Task: estimate the r²SCAN result for Mg₂Hg₃Zn₂SbTe₆ [P1, No. 1] (two solute atoms far from each other).
Answer: cell length a 8.900 Å, unit-cell edge length b 10.23 Å, lattice constant c 11.94 Å and shortest Sb···Sb pair distance d_min 6.308 Å

Q: What does r2SCAN+D4 give for the (100) surface of Zn3SSe2 [I-4m2] (5.9 Å film)?
A: The conduction band minimum below the vacuum level is 3.5 eV.

Q: What does LDA give for the (1 0 1) face of CuAl₂Se₄ [I4̄2m, No. 121] (14.3 Å thick layer)?
A: The workfunction is 5.8 eV.

Task: estimate the r²SCAN result for the point defect Cu_Cd (site 2 of 2) in Be₂Cd₂Zn₃S₇ [Cm, No. 8] (1/6 substitution).
Answer: cell length a 12.53 Å, unit-cell edge length b 3.720 Å, lattice constant c 11.52 Å, average of the 4 shortest interatomic distances from the doping site 2.314 Å and volume change per atom -1.600 %

Task: estimate the HSE06 result for Ga2AlPSb2 [Cm].
Answer: calculated widest gap in the density of states around EF 1.237 eV and calculated HOMO-LUMO energy gap ΔEHL 1.237 eV

Task: estimate the PET-OMat-S+D3(BJ) (machine-learned potential) result for RbKAuAs [Ama2, No. 40].
Answer: isotropic shear modulus μ (Hill approximation) 10.42 GPa, VRH-averaged elastic modulus E 26.85 GPa, Hill-averaged Poisson ratio 0.288, longitudinal wave velocity of the polycrystalline aggregate 2.538 km s⁻¹, vt (polycrystal) 1.385 km s⁻¹ and elastic-constant Debye temperature TD 147.5 K

Q: What does SCAN+rVV10 give for HfZr₂Ag [P4/mmm, No. 123]?
A: The D(E) averaged from about 0.2 eV below to about 0.2 eV above EF is 0.747 states/eV per atom.

Q: What does revTPSS give for Sn₄Se₄S [Cm, No. 8]?
A: The D(E) averaged from about 0.4 eV below to about 0.4 eV above EF is 0.438 states/eV per atom.

Task: estimate the vdW-DF2 result for the (1 0 0) face of K₂CdGeO₄ [I4̄, No. 82] (14.7 Å thick layer) (remark: doubtful: it includes the strain energy of another functional's geometry).
Answer: γ_surf 0.6 J/m²

As measured, EuC2 (C2/c) has a volume of 18.70 Å³/atom (298 K, diffraction).
Task: estimate the PBEsol result for EuC2 [I4/mmm].
Answer: atomic volume 15 Å3/atom

Q: What does HSE06 give for the neutral point defect V_Sb in double perovskite Cs₂NaSbCl₆ [Fm3̄m, No. 225] (supercell size: 40 atoms, reference: pure elements)?
A: The formation energy E_f is 5.1 eV.

Task: estimate the LDA result for the (100) surface of Cd3Zn3S4Se2 [C2] (18.1 Å film).
Answer: VBM depth below vacuum 5.9 eV

Q: What does TASK give for the (1 0 0) face of HoVO₄ (holmium orthovanadate) [I4₁/amd, No. 141] (7.1 Å thick layer)?
A: The conduction band minimum below the vacuum level is 4.7 eV.

Task: estimate the PBEsol result for the point defect As_Sn (site 2 of 2) in SnSi₃ [P4̄m2, No. 115] (1/6 substitution).
Answer: substitution energy E_sub 0.1 eV

Task: estimate the LAK result for the neutral point defect Ta_V (5-fold site) in Ta₃V₇Ge₆ [P6̄2m, No. 189] (32-site supercell).
Answer: D(E) averaged from about 0.4 eV below to about 0.4 eV above EF 0.573 states/eV per atom

Task: estimate the r²SCAN result for the neutral point defect Vac_V in V₂Rh₉Al [P4/mmm, No. 123] (48-site supercell).
Answer: D(E) averaged from about 0.4 eV below to about 0.4 eV above EF 0.847 states/eV per atom